Formula, Space group, Case, Functional, Remark, Volume per atom [Å³ per atom], observed
MnCd5Se2Te4, Cm, -, GGA-PBE, -, 33, -
Th2Fe17, R-3m, -, GGA-PBEsol, -, 13, volume = 13.95 Å³/atom (diffraction)
Ba2PbSnO6, P4/mmm, -, MACE-MPA-0 (machine-learned potential), -, 16, -
TaSi5C6, P3m1, +1% biaxial strain in the (0001) plane, GFN1-xTB (tight binding), -, 12, -
Ga4PBi2Sb, I-42m, at 1.5 GPa, GGA-PBE, -, 29, -
Ti3Hg, Pm-3m, -, DFT-LDA, -, 16, volume = 18.07 Å³/atom (diffraction)
GaInCu2Te4, I-4, +3% uniaxial strain along [001], GGA-PBEsol, -, 28, -
NaInTe2, I4/mcm, at 0.5 GPa, MACE-MPA-0 (machine-learned potential), -, 32, NaInTe2 (I4/mcm) at ambient pressure: volume = 31.53 Å³/atom (diffraction)
ordered Si0.5Ge0.5, P3m1, at 4 GPa, Tersoff (force field), -, 20, -
ordered AlAs0.75Sb0.25, Pmm2, -2.4% biaxial strain in the (100) plane, DFT-LDA, -, 23, -
K4CdP2, R-3m, +1% uniaxial strain along [0001], DFT-LDA, -, 33, -
TmFeSi2, Immm, -, GGA-PBE, -, 15, -
CuCo, Cmmm, at 10 GPa, MEAM (force field), doubtful: it relaxed to a cell whose proportions differ from the given one's by over 8%, 11, -
rutile GeO2, -, +0.5% biaxial strain in the (001) plane, GGA-PBE, -, 10, unstrained GeO2 (P42/mnm): volume = 9.23 Å³/atom (diffraction)
ZrSi2N4, R3m, -, PET-MAD-S 1.6 (machine-learned potential), -, 11, -
GaIrLi2, F-43m, -, GGA-PBEsol, -, 13, GaIrLi2 (Fm-3m): volume = 13.77 Å³/atom (diffraction)
W2VN3, R32, R32 order with 67% unlike pairs, DFT-LDA, -, 9, -
PbTaS3Te, P3m1, at 0.5 GPa, r²SCAN+D3(BJ), -, 24, -
alpha-Ga2O3, R-3c, -, PET-OMat-S (machine-learned potential), -, 10, "Ga2O3 (C2/m): volume = 10.44 Å³/atom (273 K, diffraction)"
La2BeP2Te, P-6m2, -, GGA-PBE, -, 32, -
CoAgZn2, P4/mmm, +0.5% biaxial strain in the (001) plane, PW91, -, 14, -
WHfO5, Pm, -, GGA-PBEsol, -, 14, -
ordered AlP0.5As0.5, Cm, -, PET-OMat-S (machine-learned potential), -, 22, -
ordered NiGe0.5Si0.5, Pmc21, +1% uniaxial strain along [001], GGA-PBE, -, 13, -
wurtzite AlP, P63mc, +1% uniaxial strain along [1-100], GGA-PBEsol, -, 21, -
ordered Ge0.2Si0.8C, P3m1, +0.5% biaxial strain in the (0001) plane, GFN1-xTB (tight binding), -, 12, -
GaIn3Se3S, P3m1, -, SevenNet-l3i5+D3(BJ) (machine-learned potential), -, 28, -
O'3-NiNaO2, -, -3.6% biaxial strain in the (001) plane, GGA-PBEsol, -, 9, unstrained NiNaO2 (C2/m): volume = 9.98 Å³/atom (diffraction)
Nb3CP2, P-3m1, -, MACE-MPA-0 (machine-learned potential), -, 14, -
Al2BaSi2O8, P-3, -, GGA-PBEsol, -, 15, Al2BaSi2O8 (P21/c): volume = 14.35 Å³/atom (diffraction)
Au4NF, P-43m, at 5 GPa, r²SCAN, -, 18, -
ordered In0.5Al0.5Sb, Pmn21, +1.5% biaxial strain in the (100) plane, SevenNet-l3i5 (machine-learned potential), -, 34, -